{"formula": "tetragonal K2O", "sg": "P42/mnm", "xc": "PET-OMAD-S (machine-learned potential)", "bulk modulus [GPa]": 26}
{"formula": "rhombohedral Be2Zn3Se4Te", "sg": "R3m", "case": "-3% isotropic strain within the (11-20) plane", "xc": "r2SCAN meta-GGA", "V/N [Å³/atom]": 20.8}
{"formula": "orthorhombic TaB2", "sg": "Pmmn", "xc": "MACE-MPA-0 (machine-learned potential)", "GH [GPa]": 165.3, "Young's modulus E in the Hill approximation [GPa]": 401.4, "Poisson's ratio (Voigt–Reuss–Hill average)": 0.214, "speed of sound (longitudinal, polycrystalline) [km s⁻¹]": 6.470, "transverse wave speed cT in a polycrystalline solid [km s⁻¹]": 3.903, "Debye temperature from elastic constants [K]": 589.9, "measured": "TaB2 (P6/mmm): shear modulus = 228 GPa (powder), Young's modulus = 478 GPa (ceramic, 298 K, extrapolated to zero porosity), Debye temperature = 545 K"}
{"formula": "trigonal SiSn", "sg": "P3m1", "case": "-1.2% isotropic strain within the (10-10) plane", "xc": "vdW-DF-cx", "DOS near EF (about ±0.2 eV) [states/eV per atom]": 0.189}
{"formula": "tetragonal CaRu2SiP", "sg": "I4mm", "case": "at the lattice parameters of SrRu2SiP", "xc": "r2SCAN meta-GGA", "ρλ along the c-axis [10⁻¹⁶ Ω m²]": 13.68}
{"formula": "orthorhombic Ti2IrCu5", "sg": "C222", "xc": "HSE06 hybrid DFT", "remark": "doubtful: it includes the strain energy of another functional's geometry", "E_f [eV atom⁻¹]": -0.22}
{"formula": "Sr2CuInO3Se", "sg": "P4/nmm", "case": "on the lattice of Sr2CuInO3S", "xc": "r2SCAN meta-GGA", "lowest Γ-point phonon frequency excluding acoustic modes (imaginary reported as negative) [cm⁻¹]": -43.42}
{"formula": "triclinic Zn2Hg4Se3S3", "sg": "P1", "xc": "r2SCAN meta-GGA", "mass density [g/cm3]": 6.944, "⟨dNN⟩ [angstrom]": 2.444, "length of lattice vector a [angstrom]": 6.755, "b lattice parameter [angstrom]": 7.178, "lattice parameter c [angstrom]": 7.189, "mean distance between the zinc site and the 4 closest atoms [angstrom]": 2.385}
{"formula": "trigonal InAl3P3As", "sg": "P3m1", "case": "at the lattice parameters of InGa3P3As", "xc": "r2SCAN meta-GGA", "calculated VBM–CBM gap [eV]": 1.75}
{"formula": "ZnO", "sg": "F-43m", "case": "-2.4% uniaxial strain along [001]", "xc": "HSE06 hybrid DFT", "remark": "without LO-TO splitting", "highest Γ-point phonon frequency [cm⁻¹]": 395, "measured": "unstrained ZnO (P63mc): highest zone-centre phonon = 551.7 cm⁻¹ (single crystal, 10 K, inelastic neutron scattering)"}
{"formula": "trigonal BaYCu2Ge2", "sg": "P-3m1", "xc": "HSE12+SOC", "DOS near EF (about ±0.2 eV) [states/eV per atom]": 0.339}
{"formula": "cubic MgHfAu2", "sg": "Fm-3m", "xc": "optB88-vdW", "DOS near EF (about ±0.2 eV) [states/eV per atom]": 0.496, "average band velocity magnitude at EF [10⁵ m/s]": 6.510}
{"formula": "cubic HfCo3B", "sg": "Pm-3m", "xc": "BEEF-vdW", "remark": "doubtful: the average over energy may be far from the value at the Fermi level itself, and can even change the other way", "DOS near EF (about ±0.2 eV) [states/eV per atom]": 0.331}
{"formula": "trigonal Li2SnN2", "sg": "P-3m1", "xc": "HSE06 hybrid DFT", "calculated VBM–CBM gap [eV]": 3.33}
{"formula": "tetragonal Au2AgZn", "sg": "P4/mmm", "case": "at 12 GPa", "xc": "r2SCAN+SOC", "V/N [Å³/atom]": 15.2}
{"formula": "CoTe2", "sg": "Pnnm", "xc": "DFT (PBEsol)", "calculated VBM–CBM gap [eV]": 0.00, "measured": "band gap = 0 eV (a metal, no gap)"}
{"formula": "InAlSb2", "sg": "P-4m2", "case": "+1% biaxial strain in the (001) plane", "xc": "mBEEF", "V/N [Å³/atom]": 32.4}
{"formula": "monoclinic CsRbH4As2", "sg": "Pm", "xc": "optPBE-vdW", "E_f [eV atom⁻¹]": -0.25}
{"formula": "WTaN2", "sg": "P3m1", "xc": "DFT (PBEsol)", "E_f [eV atom⁻¹]": -0.49}
{"formula": "orthorhombic ScAu4In", "sg": "Cmmm", "xc": "r2SCAN+SOC", "E_f [eV atom⁻¹]": -0.55}
{"formula": "tetragonal Sr3PbSe4", "sg": "P4/mmm", "xc": "r2SCAN meta-GGA", "V/N [Å³/atom]": 30.5}
{"formula": "monoclinic ZnSiPSb", "sg": "Cc", "xc": "DFT (PBEsol)", "effective mass of electrons [m_0]": 0.37}
{"formula": "rhombohedral Sr2RhAl", "sg": "R3m", "xc": "DFT (PBEsol)", "lowest Γ-point phonon frequency excluding acoustic modes (imaginary reported as negative) [cm⁻¹]": 70.55, "phonon-limited basal-plane resistivity at 300 K [micro-ohm cm]": 22.55, "phonon-limited resistivity along the c axis at 300 K [micro-ohm cm]": 31.73, "electron-phonon interaction constant lambda": 0.288, "electronic mean free path at T = 300 K [nm]": 8.332}
{"formula": "cubic Mo3W", "sg": "Pm-3n", "xc": "HSEsol+SOC", "V/N [Å³/atom]": 15.5}